| compound | symmetry | case | functional | remark | result | measured |
|---|---|---|---|---|---|---|
| tetragonal RhSn2 | No. 140 | +3% (110) biaxial strain | WC | - | frequency of the lowest Γ-point optical mode (negative values denote imaginary frequencies) 81.59 1/cm | - |
| MgHfZn | I4mm | - | PBEsol | - | θ_D from elastic constants 295.3 K | - |
| monoclinic Mg2BeTe3 | No. 9 | - | HSE06 | without LO-TO splitting | highest phonon wavenumber at q = 0 (without LO–TO splitting) 434 1/cm | - |
| tetragonal Ta3Cu | No. 123 | - | OFR2 | - | mean atomic volume 16.3 Å3/atom | - |
| trigonal ZrPtS3Te | No. 156 | - | rVV10 | without LO-TO splitting | highest phonon wavenumber at q = 0 (without LO–TO splitting) 317 1/cm | - |
| BaYAgSTe2 | Cmcm | - | PBEsol | - | theoretical density 6.151 g cm⁻³; mean nearest-neighbour distance 2.766 Å; a-axis length 4.335 Å; lattice parameter b 14.59 Å; length of lattice vector c 10.61 Å; mean separation ⟨d⟩ between tellurium and its 3 closest neighbors 2.963 Å | - |
| monoclinic CaCdBi2S4Br2 | No. 12 | - | PBEsol | - | ΔH_f -0.99 eV per atom | - |
| rhombohedral Y2CrN | No. 166 | +3% equibiaxial strain in (0001), other strain components zero | HSE12s | - | DOS within ~0.2 eV of E_F 0.324 states/eV per atom; spin polarisation in the vicinity of the Fermi level 9.87 %; largest single-site spin moment (m_max) 4.519 μB; E_strained − E_unstrained 22.96 meV per atom; direction-averaged in-plane stress σ_ip (positive for tension) 5.580 GPa | - |
| CuInSSe | I212121 | -2.25% uniaxial strain along [001], other dimensions held | r2SCAN+SOC | - | E_strained − E_unstrained 3.249 meV per atom; uniaxial stress (tension positive) -2.046 GPa | - |
| tetragonal Ag3Zn | No. 139 | - | PBEsol | - | frequency of the lowest Γ-point optical mode (negative values denote imaginary frequencies) 95.57 1/cm | - |
| monoclinic Hg3ZnS3Te | No. 6 | - | HSE06 | - | conduction-band effective mass 0.07 mₑ | - |
| 10H-carborundum | No. 156 | at 4 GPa | r2SCAN | - | mean atomic volume 10.2 Å3/atom | SiC (P3m1) at ambient pressure: volume = 10.34 Å³/atom (diffraction) |